{"compound": "Cs2PdCl6", "space_group": "Fm-3m", "method": "HSE06@PBE", "calculated Eg (direct) [eV]": 2.713}
{"compound": "trigonal Zn₂CdS₃", "space_group": "P3m1, no. 156", "method": "mBJ", "calculated Eg (direct) [eV]": 2.970}
{"compound": "monoclinic ordered MgSn₀.₅Si₀.₅N₂", "space_group": "C2, no. 5", "method": "SCAN", "calculated Eg (direct) [eV]": 2.787}
{"compound": "tetragonal TaYO₄", "space_group": "P-4m2, no. 115", "method": "HSE06@PBE", "calculated Eg (direct) [eV]": 4.704, "measured": "TaYO4 (C2/c): band gap 5.0 eV (transmittance)"}
{"compound": "orthorhombic SnSi₂O₆", "space_group": "C222, no. 21", "method": "DFT (PBE)", "remark": "doubtful", "calculated Eg (direct) [eV]": 3.209}
{"compound": "trigonal ordered In₀.₂₅Ga₀.₇₅Se₀.₅S₀.₅", "space_group": "P3m1, no. 156", "system": "at 1 GPa", "method": "PBE+D3(BJ)", "calculated Eg (direct) [eV]": 0.990}
{"compound": "tetragonal ordered AgGa₀.₅Al₀.₅S₂", "space_group": "I-4, no. 82", "method": "DFT (PBEsol)", "calculated Eg (direct) [eV]": 1.372}
{"compound": "cubic TiSrO₃", "space_group": "Pm-3m, no. 221", "system": "-3% biaxial strain in the (111) plane, other dimensions held", "method": "GW (G0W0@PBE)", "calculated Eg (direct) [eV]": 3.670, "measured": "unstrained TiSrO3 (cubic perovskite, Pm-3m): smallest direct gap 3.75 eV (Γ-Γ)"}
{"compound": "HfZrO4", "space_group": "Pc", "method": "DFT (PBE)", "calculated Eg (direct) [eV]": 4.226}
{"compound": "monoclinic TiZr₂GeO₈", "space_group": "Cm, no. 8", "method": "B3LYP", "calculated Eg (direct) [eV]": 5.447}
{"compound": "tetragonal NbInPb₂O₆", "space_group": "P4/mmm, no. 123", "method": "DFT (PBEsol)", "calculated Eg (direct) [eV]": 1.734}
{"compound": "Ca2Mg2OF6", "space_group": "Pmmn", "system": "-2% biaxial strain in the (001) plane", "method": "HSE06@PBE", "calculated Eg (direct) [eV]": 6.607}
{"compound": "tetragonal Ag₂BaSe₂", "space_group": "I4/mmm, no. 139", "system": "-1% biaxial strain in the (001) plane", "method": "HSE06@PBE", "calculated Eg (direct) [eV]": 1.565}
{"compound": "beta-Si₃N₄", "space_group": "P6₃/m, no. 176", "system": "at 5 GPa", "method": "HSE06@PBE", "calculated Eg (direct) [eV]": 6.128, "measured": "Si3N4 (γ, spinel, Fd-3m) at ambient pressure: band gap 5.05 eV (direct)"}
{"compound": "monoclinic ordered GaP₀.₅As₀.₅", "space_group": "Cm, no. 8", "method": "HSE06@PBE", "calculated Eg (direct) [eV]": 1.974, "measured": "GaP0.5As0.5 (alloy, F-43m): smallest direct gap 2.04 eV (polycrystal, 1e+17 carriers per cm³, 300 K, electroreflectance)"}
{"compound": "CuAu-ordered Al₀.₅Ga₀.₅As", "method": "GW (G0W0@PBE)", "calculated Eg (direct) [eV]": 1.402}
{"compound": "monoclinic AsB₃O₆", "space_group": "C2, no. 5", "system": "+2% uniaxial strain along [001]", "method": "HSE06@PBE", "calculated Eg (direct) [eV]": 6.348}
{"compound": "rock-salt NaH", "system": "+2% biaxial strain in the (001) plane, other dimensions held", "method": "hybrid DFT (HSE06)", "calculated Eg (direct) [eV]": 5.662}
{"compound": "Zr2N2O", "space_group": "I4/mmm", "method": "DFT (PBEsol)", "calculated Eg (direct) [eV]": 1.873}
{"compound": "PbCl₂", "system": "isolated sheet", "method": "PW91", "calculated Eg (direct) [eV]": 3.628}
{"compound": "monoclinic ordered In₀.₅Ga₀.₂₅Al₀.₂₅N", "space_group": "Pm, no. 6", "system": "+2% biaxial strain in the (010) plane", "method": "PBE0@PBE", "calculated Eg (direct) [eV]": 2.207}
{"compound": "trigonal PtSn₂S₄Se₂", "space_group": "P3m1, no. 156", "system": "at 1 GPa", "method": "PBE+D3(BJ)", "remark": "doubtful: the gap is so narrow that the bands may be crossed or inverted", "calculated Eg (direct) [eV]": 1.112}
{"compound": "zinc-blende GaN", "space_group": "F-43m, no. 216", "system": "+2.4% uniaxial strain along [001], other dimensions held", "method": "GW (G0W0@PBE)", "calculated Eg (direct) [eV]": 2.170, "measured": "unstrained GaN (cubic, F-43m): band gap 3.3 eV"}
{"compound": "Ga3P2As", "space_group": "P3m1", "system": "+0.8% biaxial strain in the (0001) plane", "method": "PBE+D3", "calculated Eg (direct) [eV]": 1.259}
{"compound": "monoclinic ordered Mg₀.₂₅Cd₀.₇₅S₀.₇₅Se₀.₂₅", "space_group": "Pm, no. 6", "method": "HSE06@PBE", "calculated Eg (direct) [eV]": 2.075}
{"compound": "tetragonal ordered Mg₀.₅Zn₀.₅O", "space_group": "P-4m2, no. 115", "system": "+1.8% shear strain between [100] and [001]", "method": "DFT (PBEsol)", "calculated Eg (direct) [eV]": 1.988, "measured": "Mg0.5Zn0.5O (alloy, P63mc): band gap 4.5 eV (film)"}
{"compound": "Pt3TeS2Se3", "system": "sheet, +1% biaxial strain in its plane", "method": "PBE0@PBE", "calculated Eg (direct) [eV]": 2.765}
{"compound": "monoclinic TiZrN₂O", "space_group": "Cm, no. 8", "method": "hybrid DFT (HSE06)", "calculated Eg (direct) [eV]": 2.627}
{"compound": "trigonal Al₃PAs₂", "space_group": "P3m1, no. 156", "method": "GW (G0W0@PBE)", "calculated Eg (direct) [eV]": 2.865}
{"compound": "Bi₂MgSe₄", "system": "isolated sheet", "method": "DFT (r2SCAN)", "calculated Eg (direct) [eV]": 1.662}
{"compound": "InGa3N4", "space_group": "Cm", "system": "-3% biaxial strain in the (100) plane", "method": "DFT (LDA)", "calculated Eg (direct) [eV]": 1.143, "measured": "InGa3N4 (alloy, P63mc): band gap 2.55 eV (film, 105 nm, 295 K, optical transmission)"}
{"compound": "orthorhombic NbYO₄", "space_group": "Cmmm, no. 65", "method": "rSCAN", "calculated Eg (direct) [eV]": 2.856, "measured": "NbYO4 (C2/c): optical gap 4.4 eV (at an unstated temperature, from Tauc plots of transmittance, on a single crystal)"}